{"formula": "rock-salt TiN", "sg": "Fm-3m", "case": "(110) surface, 10.5 Å film", "xc": "WC", "density of states within about 0.2 eV of the Fermi energy [states/eV per atom]": 0.454}
{"formula": "triclinic Al4B2NP5", "sg": "#1", "xc": "PBE", "me* [m_0]": 0.47}
{"formula": "half-Heusler NiSbSc (110) surface", "case": "19.2 Å thick", "xc": "SevenNet-l3i5 (machine-learned potential)", "specific surface energy [J/m2]": 1.23}
{"formula": "Sc2Ge2S5", "sg": "P-3m1", "xc": "LDA", "cell volume per atom [Å^3/atom]": 19.4}
{"formula": "orthorhombic CN3Ti4", "sg": "#47", "case": "neutral titanium-site vacancy (site 1 of 3), 32-atom simulation cell, with respect to the elemental phases", "xc": "PET-OMAD-S (machine-learned potential)", "formation energy E_f [eV]": 5.13}
{"formula": "orthorhombic Si6Ta2V (001) surface", "sg": "#21", "case": "19.4 Å thick", "xc": "PBEsol", "specific surface energy [J/m2]": 2.59}
{"formula": "Hf2Se3Te", "sg": "P3m1", "case": "neutral H interstitial, 24-atom cell", "xc": "PBE", "remark": "doubtful", "density of states within about 0.4 eV of the Fermi energy [states/eV per atom]": 0.169}
{"formula": "monoclinic O2Si (010) surface", "sg": "#9", "case": "13.1 Å thick", "xc": "r2SCAN", "calculated min. direct gap [eV]": 2.316, "expt.": "bulk O2Si (P42/mnm): optical gap = 8.75 eV (single crystal, 290 K, optical absorption threshold)"}
{"formula": "monoclinic Ga2Li5NaZn", "sg": "#8", "xc": "PBEsol", "density of states within about 0.4 eV of the Fermi energy [states/eV per atom]": 0.381, "ΔH_mix relative to Na6ZnGa2 (C2/m) and Li6ZnGa2 (C2/m) [meV atom⁻¹]": 14.56}
{"formula": "Bi2S3Sb2SeTe2", "case": "antimony-site silicon (3-fold site) in a sheet, 12.5% Si-doped", "xc": "r2SCAN", "work function Φ [eV]": 4.73}
{"formula": "α-As2Te3 (100) surface", "case": "13.9 Å thick", "xc": "PBEsol", "E_vac − E_CBM [eV]": 4.37}
{"formula": "tetragonal Al3Cu", "sg": "#123", "case": "aluminum-site tin (next to 12 Al), substituted fraction x = 1/24", "xc": "PBEsol+D3(BJ)", "density of states within about 0.4 eV of the Fermi energy [states/eV per atom]": 0.336}
{"formula": "Heusler GaLiPd2 (110) surface", "case": "4.2 Å thick", "xc": "LDA", "work function Φ [eV]": 4.26}
{"formula": "hexagonal HfZr3", "sg": "#194", "case": "zirconium-site sodium, 8.33% Na-doped", "xc": "PBE", "density of states within about 0.4 eV of the Fermi energy [states/eV per atom]": 0.978}
{"formula": "Hf2ZrTiN4Br4", "sg": "Fmm2", "xc": "SCAN", "remark": "doubtful", "me* [m_0]": 0.55}
{"formula": "orthorhombic MoSi6W2", "sg": "#69", "xc": "optB88-vdW", "density of states within about 0.4 eV of the Fermi energy [states/eV per atom]": 0.133}
{"formula": "cubic GaInPt", "sg": "#216", "xc": "PBE", "stiffness matrix element C44 [GPa]": 22.16, "ν_VRH": 0.395, "polycrystalline longitudinal elastic wave velocity vl [km s⁻¹]": 3.477, "transverse wave speed cT in a polycrystalline solid [km s⁻¹]": 1.446, "Debye temperature ΘD from the average sound velocity [K]": 177.9}
{"formula": "rhombohedral Al2O3 (11-20) surface", "sg": "#160", "case": "4.5 Å thick", "xc": "PBEsol", "valence band maximum below the vacuum level [eV]": 6.43}
{"formula": "C54 Ge2Ti (010) surface", "sg": "#70", "case": "10.8 Å thick", "xc": "WC", "density of states within about 0.2 eV of the Fermi energy [states/eV per atom]": 0.530}
{"formula": "cubic CdO (110) surface", "sg": "#225", "case": "11.8 Å thick", "xc": "MACE-MPA-0 (machine-learned potential)", "specific surface energy [J/m2]": 1.09, "expt.": "CdO (Fm-3m): mean surface energy = 0.5 J/m² (rough surface enthalpy from heat of dissolution of powder, heat of solution calorimetry)"}
{"formula": "Ge2N2O", "sg": "Imm2", "case": "(110) surface, 5.9 Å film", "xc": "PBEsol+D3", "specific surface energy [J/m2]": 1.85}
{"formula": "orthorhombic GeS2Sn", "sg": "#26", "case": "two-dimensional structure, 1L", "xc": "rev-vdW-DF2", "remark": "doubtful", "E_vac − E_CBM [eV]": 3.29}
{"formula": "orthorhombic Al2GaInSb4", "sg": "#25", "xc": "PBE", "cell volume per atom [Å^3/atom]": 31.6}
{"formula": "Al2SSe", "case": "selenium-site iodine in a sheet, substituted fraction x = 1/9", "xc": "PBE", "remark": "doubtful", "work function Φ [eV]": 4.35}
{"formula": "In2GaTe4", "sg": "P3m1", "xc": "PBE+rVV10L", "remark": "doubtful: it includes the strain energy of another functional's geometry", "formation enthalpy [eV per atom]": -0.21}
{"formula": "trigonal CN2Zr3", "sg": "#164", "xc": "PBEsol", "stiffness matrix element C33 [GPa]": 448.3, "stiffness matrix element C44 [GPa]": 197.3}
{"formula": "Cs2SnBr3I3", "sg": "Fmm2", "case": "Te substituting for Br (site 2 of 2), 1 in 12", "xc": "PBE", "M_tot per cell [μ_B]": 1, "highest spin magnetic moment among all atomic sites [μ_B]": 0.369}
{"formula": "rhombohedral Ge5Sn3", "sg": "#160", "case": "neutral interstitial fluorine atom, 32-atom host supercell", "xc": "PBEsol", "maximum change in position of a host atom [angstrom]": 0.060}
{"formula": "trigonal SSn3Te2 (10-10) surface", "sg": "#164", "case": "15.0 Å thick", "xc": "PBEsol", "specific surface energy [J/m2]": 0.38}
{"formula": "orthorhombic C2Hf3N (010) surface", "sg": "#71", "case": "4.6 Å thick", "xc": "PBEsol", "specific surface energy [J/m2]": 2.07}
{"formula": "Ge3Si3N8", "sg": "R3", "case": "neutral Si interstitial, 28-atom cell, from the pure elements", "xc": "PBE+D3(BJ)", "remark": "doubtful: it includes the strain energy of another functional's geometry", "formation energy E_f [eV]": 7.29}
{"formula": "scheelite-type AgO4Re (001) surface", "case": "5.8 Å thick", "xc": "r2SCAN", "E_vac − E_CBM [eV]": 5.09}